Calculated properties

1. CsRb3Pb4I12 [Pm]: MACE-MPA-0 (machine-learned potential) shear modulus (Hill average) 4.57 GPa, Young's modulus (Hill average) 11.95 GPa, highest zone-centre vibration of the computed cell 128.0 cm⁻¹, energy of mixing from CsPbI3 and RbPbI3 in the Pnma structure -0.161 meV/atom, Poisson's ratio (Hill average) 0.308, longitudinal speed of sound in a polycrystal 1.843 km/s
2. Sr2CuO2Cl [R-3m]: LDA shear modulus (Hill average) 20.88 GPa, Young's modulus (Hill average) 56.46 GPa, elastic constant C11 98.70 GPa, elastic constant C12 53.40 GPa, elastic constant C13 44.14 GPa
3. YAg3Ge [P4mm]: PET-MAD-S 1.6 (machine-learned potential) shear modulus (Hill average) 33.51 GPa, Young's modulus (Hill average) 88.40 GPa, elastic constant C11 118.2 GPa, elastic constant C12 69.62 GPa, elastic constant C13 59.59 GPa, elastic constant C33 119.6 GPa
4. RbLiHgF6 [P312]: PET-MAD-S 1.6 (machine-learned potential) shear modulus (Hill average) 9.63 GPa, Young's modulus (Hill average) 25.82 GPa, elastic constant C11 40.98 GPa, elastic constant C12 22.97 GPa, elastic constant C13 18.46 GPa, elastic constant C33 41.42 GPa
5. Ti5Cu [Cmmm]: PET-OMAD-S (machine-learned potential) (remark: doubtful: it relaxed to a cell whose proportions differ from the given one's by over 8%) shear modulus (Hill average) 35.29 GPa, Young's modulus (Hill average) 95.44 GPa, Poisson's ratio (Hill average) 0.352, longitudinal speed of sound in a polycrystal 5.363 km/s, transverse speed of sound in a polycrystal 2.563 km/s, elastic Debye temperature 343.4 K
6. Cu2CdSiSSe3 [Cm]: PET-OMat-S (machine-learned potential) shear modulus (Hill average) 24.63 GPa, Young's modulus (Hill average) 65.36 GPa, highest zone-centre vibration of the computed cell 440.2 cm⁻¹, Poisson's ratio (Hill average) 0.327, longitudinal speed of sound in a polycrystal 4.357 km/s, transverse speed of sound in a polycrystal 2.211 km/s
7. Ga4PBiSb2 [R3m]: PET-MAD-S 1.6 (machine-learned potential) shear modulus (Hill average) 31.41 GPa, Young's modulus (Hill average) 78.16 GPa, elastic constant C11 95.53 GPa, elastic constant C12 30.00 GPa, elastic constant C13 24.80 GPa, elastic constant C33 108.8 GPa
8. ZrTiGe [P4/nmm]: PET-OMat-S (machine-learned potential) shear modulus (Hill average) 49.56 GPa, Young's modulus (Hill average) 131.2 GPa, energy relative to the P-62m structure -1.93 meV/atom, Poisson's ratio (Hill average) 0.324, longitudinal speed of sound in a polycrystal 5.442 km/s, transverse speed of sound in a polycrystal 2.777 km/s
9. C15 TaV2: PET-OMAD-S (machine-learned potential) shear modulus (Hill average) 48.57 GPa, Young's modulus (Hill average) 133.6 GPa, elastic constant C11 250.5 GPa, elastic constant C12 142.6 GPa, elastic constant C44 45.27 GPa, Poisson's ratio (Hill average) 0.375; vs experiment: shear modulus 47.8 GPa (10 K, resonant ultrasound spectroscopy), Poisson's ratio 0.375 (300 K, resonant ultrasound spectroscopy); TaV2 (alloy, Im-3m): Young's modulus 143.8 GPa (295 K, resonant ultrasound spectroscopy)
10. Mn3WB8 [Fmmm]: MACE-MPA-0 (machine-learned potential) shear modulus (Hill average) 158.8 GPa, Young's modulus (Hill average) 372.2 GPa, highest zone-centre vibration of the computed cell 920.0 cm⁻¹, Poisson's ratio (Hill average) 0.172, longitudinal speed of sound in a polycrystal 7.154 km/s, transverse speed of sound in a polycrystal 4.503 km/s
11. LiIn2NbO6 [R3]: SevenNet-0+D3(BJ) (machine-learned potential) shear modulus (Hill average) 37.73 GPa, Young's modulus (Hill average) 98.40 GPa, elastic constant C11 166.5 GPa, elastic constant C12 80.32 GPa, elastic constant C13 44.99 GPa, elastic constant C33 109.5 GPa
12. Ca2Rh3Cu2B4 [Fmmm]: SevenNet-0 (machine-learned potential) shear modulus (Hill average) 39.82 GPa, Young's modulus (Hill average) 109.3 GPa, Poisson's ratio (Hill average) 0.372, longitudinal speed of sound in a polycrystal 5.672 km/s, transverse speed of sound in a polycrystal 2.559 km/s, elastic Debye temperature 357.5 K
13. VAg3Au [Cmcm]: SevenNet-0 (machine-learned potential) (remark: not the ground state) shear modulus (Hill average) 29.27 GPa, Young's modulus (Hill average) 81.16 GPa, highest zone-centre vibration of the computed cell 200.8 cm⁻¹, energy of mixing from VAu4 and VAg4 in the I4/mmm structure 22.30 meV/atom, Poisson's ratio (Hill average) 0.386, longitudinal speed of sound in a polycrystal 3.767 km/s
14. CdCN2 [R-3m]: r²SCAN shear modulus (Hill average) 23.52 GPa, Young's modulus (Hill average) 65.38 GPa, elastic constant C11 121.9 GPa, elastic constant C12 62.04 GPa, elastic constant C13 81.50 GPa, elastic constant C33 269.8 GPa
15. hR24-WB3 [R-3m]: PET-MAD-S 1.6 (machine-learned potential) shear modulus (Hill average) 236.1 GPa, Young's modulus (Hill average) 560.1 GPa, elastic constant C11 653.1 GPa, elastic constant C12 151.6 GPa, elastic constant C13 149.5 GPa, elastic constant C33 491.8 GPa
16. ScIn2AlO6 [C2/m]: MACE-MPA-0+D3(BJ) (machine-learned potential) shear modulus (Hill average) 82.23 GPa, Young's modulus (Hill average) 212.4 GPa, Poisson's ratio (Hill average) 0.291, longitudinal speed of sound in a polycrystal 6.884 km/s, transverse speed of sound in a polycrystal 3.736 km/s, elastic Debye temperature 554.6 K
17. Al4N3P [I-42m]: MACE-MPA-0 (machine-learned potential) shear modulus (Hill average) 77.17 GPa, Young's modulus (Hill average) 198.5 GPa, elastic constant C11 219.1 GPa, elastic constant C12 111.1 GPa, elastic constant C13 132.0 GPa, elastic constant C33 206.1 GPa
18. LiAgAl2Se4 [I-4]: PBEsol shear modulus (Hill average) 17.87 GPa, Young's modulus (Hill average) 47.78 GPa, elastic constant C11 65.73 GPa, elastic constant C12 38.84 GPa, elastic constant C13 42.22 GPa
19. NiPtAs4 [P21/c]: SevenNet-l3i5 (machine-learned potential) shear modulus (Hill average) 43.50 GPa, Young's modulus (Hill average) 117.1 GPa, highest zone-centre vibration of the computed cell 246.1 cm⁻¹, energy of mixing from PtAs2 and NiAs2 in the Pa-3 structure 2.356 meV/atom, Poisson's ratio (Hill average) 0.346, longitudinal speed of sound in a polycrystal 4.587 km/s
20. Sc4N3 [I4/mmm]: SevenNet-0 (machine-learned potential) shear modulus (Hill average) 81.99 GPa, Young's modulus (Hill average) 210.6 GPa, elastic constant C11 288.6 GPa, elastic constant C12 109.4 GPa, elastic constant C13 97.48 GPa, elastic constant C33 278.2 GPa
21. Hf2Ge2SeS [P4mm]: PET-OMAD-S (machine-learned potential) shear modulus (Hill average) 70.69 GPa, Young's modulus (Hill average) 178.0 GPa, elastic constant C11 200.8 GPa, elastic constant C12 97.82 GPa, elastic constant C13 74.51 GPa, elastic constant C33 211.4 GPa
22. BaSrPd4Sn4 [P-1]: PET-OMAD-S (machine-learned potential) shear modulus (Hill average) 14.27 GPa, Young's modulus (Hill average) 39.78 GPa, highest zone-centre vibration of the computed cell 187.3 cm⁻¹, energy of mixing from BaPd2Sn2 and SrPd2Sn2 in the C2/m structure 0.696 meV/atom, Poisson's ratio (Hill average) 0.394, longitudinal speed of sound in a polycrystal 3.228 km/s
23. Ba2CaSnS4 [P2/m]: PET-MAD-S 1.6 (machine-learned potential) shear modulus (Hill average) 29.89 GPa, Young's modulus (Hill average) 74.59 GPa, highest zone-centre vibration of the computed cell 243.8 cm⁻¹, Poisson's ratio (Hill average) 0.248, longitudinal speed of sound in a polycrystal 4.653 km/s, transverse speed of sound in a polycrystal 2.695 km/s
24. CaNbVO6 [Cm]: PET-OMat-S+D3(BJ) (machine-learned potential) shear modulus (Hill average) 47.74 GPa, Young's modulus (Hill average) 122.8 GPa, highest zone-centre vibration of the computed cell 865.0 cm⁻¹, Poisson's ratio (Hill average) 0.285, longitudinal speed of sound in a polycrystal 6.375 km/s, transverse speed of sound in a polycrystal 3.493 km/s